Within r2SCAN+rVV10, MgCdSn2P4 in I-4 is found to have a magnetic moment per atom of 0.00 μ_B/atom.

Within r2SCAN+rVV10, Rb2SrB3CN2 in C2 is found to have a magnetic moment per atom of 0.00 μ_B/atom.

Within r²SCAN, a dilute Cu solute in Ti2V4C5 in P2/m is found to have a Cu solution enthalpy of 2.13 eV, an enthalpy of solution of Cu at saturation of 2.13 eV, a volume change per Cu solute atom of 9.7 Å3 and a heat of solution at saturation minus that from the element of 0.00 eV.

Within r²SCAN, a (121)-oriented surface of NbPtAl in Imma is found to have a surface energy σ of 2.13 J m-2.

A (001)-oriented surface of NiPbBi2 in Pnma (spin-unpolarized) was studied in r²SCAN, where its E_vac − E_F equals 3.88 eV.

Co9Ga8Sb2 in C2/m was studied in r²SCAN, where its max. atomic moment equals 0.77 μ_B, its spontaneous magnetization equals 0.00 T, its Fermi-level spin polarization magnitude equals 0.00 % and its energy advantage of parallel spin alignment over the best alternative arrangement equals -26 meV per magnetic atom.

Within RPBE, the (110) surface of monoclinic InVO4 in C2/m is found to have a RPBE E_ad(NH3) of -0.69 eV.

Fe3Ga2 in R-3m was studied in r²SCAN, where its ρ equals 7.44 g/cm³, its ΔE vs. competing phases equals 64 meV/atom, its cohesive energy equals 3.99 eV atom⁻¹ and its density of states at the Fermi energy equals 0.48 per eV per atom.

ZrTaRu2 in P4/mmm was studied in r²SCAN (remark: the magnetic order is undecided), where its max. atomic moment equals 0.23 μ_B, its spontaneous magnetization equals 0.06 T, its Fermi-level spin polarization magnitude equals 49 % and its energy advantage of parallel spin alignment over the best alternative arrangement equals 1.8 meV per magnetic atom.

Within GGA-PBEsol, ordered Sr0.25Ca0.75 in Pm-3m is found to have a magnetic moment per atom of 0.00 μ_B/atom.

Within revTPSS, Ta7B2C6 in P-3m1 is found to have a ρ of 14.20 g/cm³ and a density of states at the Fermi energy of 0.32 per eV per atom.

Bi3Sb2Br2F13 in Cc was studied in r2SCAN+rVV10, where its formation enthalpy equals -2.34 eV atom⁻¹.

Y2V2Si3O12 in I41/acd was studied in r2SCAN+U+rVV10, where its max. atomic moment equals 1.54 μ_B, its spontaneous magnetization equals 0.00 T and its energy advantage of parallel spin alignment over the best alternative arrangement equals -1 meV per magnetic atom.

Within r2SCAN+rVV10, Pd2Cd3 in P2/m is found to have a magnetic moment per atom of 0.00 μ_B/atom.

Within r²SCAN, orthorhombic MnAl6 is found to have an atomic volume of 15.2 Å³ per atom.

Within G₀W₀@r2SCAN, with the vacuum from r2SCAN, a (310)-oriented surface of La2SiO5 in Cmc21 is found to have a G₀W₀ ionization energy (IE) of the lowest-energy facet of 6.46 eV.

The (11-1) surface of Ca6Ag2SnTe3 in C2/m was studied in r2SCAN+rVV10, where its surface energy σ equals 0.56 J m-2.

W6Re2PtC7 in P-3m1 was studied in r²SCAN, where its magnetic moment per atom equals 0.00 μ_B/atom.

Within r²SCAN, a (0001)-oriented surface of Tm3AlO6 in R-3 is found to have a surface energy σ of 1.66 J m-2.

CaMgMnO4 in Pmc21 was studied in r2SCAN+U, where its ρ equals 4.26 g/cm³.

Within HSE, AgAlS2 in R-3m is found to have a calculated E_gap of 2.60 eV. In experiments on AgAlS2 (I-42d), the band gap is 3.19 eV (single crystal, 300 K, thermoreflectance).

Within HSE, Ba2NdSbO6 in R-3 (remark: 4f levels left out) is found to have a calculated min. direct gap of 5.81 eV and a calculated band gap in the presence of spin-orbit coupling of 5.73 eV.

TaMoC2 in P63/mmc was studied in r²SCAN, where its formation enthalpy equals -0.30 eV atom⁻¹.

Within r²SCAN, Ba4W3S7 in Fm-3m is found to have a magnetic moment per atom of 0.00 μ_B/atom.

A (110)-oriented surface of Li4CaO in P4/nmm was studied in r²SCAN, where its surface energy σ equals 0.51 J m-2.

Within r2SCAN+U+rVV10, Cu3O2(O2) in P21/c is found to have a formation enthalpy of -0.60 eV atom⁻¹.

In4Se3 in Pnnm was studied in a learned potential, on slabs that it relaxed and DFT didn't, where its Wulff-averaged surface energy from slabs optimized by a machine learning interatomic potential without DFT relaxation equals 0.50 J m-2, its surface area share of the dominant form in the equilibrium morphology (slabs relaxed by ML potential, not DFT) equals 22 %, its flatness of the Wulff polyhedron based on surface slabs relaxed only with a machine-learned force field equals 1.15, its elongation of the Wulff construction from slabs optimized with a machine learning interatomic potential but not with DFT equals 1.28 and its ECS sphericity from MLFF-relaxed slabs without DFT relaxation equals 0.93.

GaOCl in Pca21 was studied in HSE, where its calculated E_gap equals 4.18 eV.

Within r²SCAN, LiHgAl3Si3O12 in P63 is found to have a formation enthalpy of -2.77 eV atom⁻¹.

Within r²SCAN, Bi2BeS4 in P21/c is found to have an incompressibility of 29 GPa.

Within GGA-PBEsol, Ba3BeO3(O2) in P21 is found to have a formation enthalpy of -2.41 eV atom⁻¹.

Within r²SCAN, Pt8AlSnGe6 in Pm is found to have an atomic volume of 16.7 Å³ per atom.